Calculated properties

HSE06@PBE run on hexagonal La2O3 (space group P-3m1), (0001)-plane biaxial strain: -0.8% finished: computed energy band gap = 5.80 eV [experiment: unstrained La2O3 (hexagonal, P-3m1): band gap 5.8 eV]
DFT (r2SCAN) run on rhombohedral Li2TaAsO6 (space group R-3), keeping the Li2TaNbO6 lattice finished: computed energy band gap = 2.42 eV
DFT (LDA) run on rhombohedral Ta3NbC4 (space group R-3m), (0001)-plane biaxial strain: +3% finished: computed energy band gap = 0.00 eV
DFT-PBE run on rhombohedral SrGeO3 (space group R32), under 20 GPa finished: computed energy band gap = 1.97 eV [experiment: SrGeO3 (cubic perovskite, Pm-3m) at ambient pressure: band gap 2.8 eV]
DFT (r2SCAN) run on tetragonal BaSrZr2O6 (space group P4/mmm), (001)-plane biaxial strain: +1.2% finished: computed energy band gap = 3.69 eV
DFT-PBEsol run on Cd6S3Se2Te (space group Cm), -1.5% uniaxial strain along [001] finished: computed energy band gap = 0.47 eV
PW91+U run on cubic perovskite BaMoO3 (space group Pm-3m), under 5 GPa finished: computed energy band gap = 0.00 eV
DFT-PBE run on CuPt-ordered Ga2PAs (space group R3m) finished: computed energy band gap = 0.73 eV [experiment: Ga2PAs (alloy, F-43m): band gap 2.0 eV (300 K)]
DFT-PBE run on InGaAsSb (space group Pmm2), -2.25% uniaxial strain along [010] finished: computed energy band gap = 0.00 eV
r²SCAN+SOC run on tetragonal Zn4ZrSb2As2 (space group P4/mmm) finished: computed energy band gap = 0.00 eV
DFT-PBEsol run on tetragonal Ti3Ga (space group P4/mmm) (remark: doubtful: it relaxed to a cell whose proportions differ from the given one's by over 8%) finished: computed energy band gap = 0.00 eV
DFT-PBE run on alpha-NiS (space group P6_3/mmc) finished: computed energy band gap = 0.00 eV [experiment: band gap 0.15 eV (hexagonal NiAs-type, low-temperature phase, single crystal, optical reflectivity)]
hybrid DFT (HSE06) run on wurtzite CdS finished: computed energy band gap = 1.93 eV [experiment: band gap 2.4 eV (295 K)]
DFT (LDA) run on rutile GeO2 (space group P42/mnm), +1.6% biaxial strain in the (001) plane (remark: doubtful) finished: computed energy band gap = 1.81 eV [experiment: unstrained GeO2 (rutile, P42/mnm): band gap 4.68 eV]
GW (G0W0@PBE) run on δ-HAlO2 (space group Pmn2_1), under 10 GPa finished: computed energy band gap = 9.10 eV
r²SCAN+rVV10 run on monoclinic ZrPdGe2Si2 (space group C2), keeping the ZrNiGe2Si2 lattice finished: computed energy band gap = 0.00 eV
PBEsol+U run on rhombohedral ZnCdC2O6 (space group R-3) finished: computed energy band gap = 3.49 eV
DFT-PBEsol run on beta-NiAl, under 1.5 GPa finished: computed energy band gap = 0.00 eV [experiment: NiAl (CsCl structure, Pm-3m) at ambient pressure: band gap 0 eV (metallic, no gap)]
hybrid DFT (HSE06) run on monoclinic RbKH4N2 (space group Pm), under uniaxial strain of +1.5% in the [100] direction finished: computed energy band gap = 3.68 eV
DFT-PBE run on cubic Co3Mn (space group Pm-3m), (001)-plane biaxial strain: -0.5% (remark: doubtful) finished: computed energy band gap = 0.00 eV
DFT (LDA) run on MoReS4, isolated sheet, in-plane εxx = εyy = -1.5% finished: computed energy band gap = 0.00 eV
DFT-PBE run on orthorhombic WNiSi (space group Amm2), under 6 GPa finished: computed energy band gap = 0.00 eV
DFT-PBE run on tetragonal RbH8InN4 (space group P4/n) finished: computed energy band gap = 2.57 eV
DFT-PBEsol run on orthorhombic GeSiO4 (space group Cmmm), [001] axis strained by +2.4%, remaining dimensions unchanged finished: computed energy band gap = 2.69 eV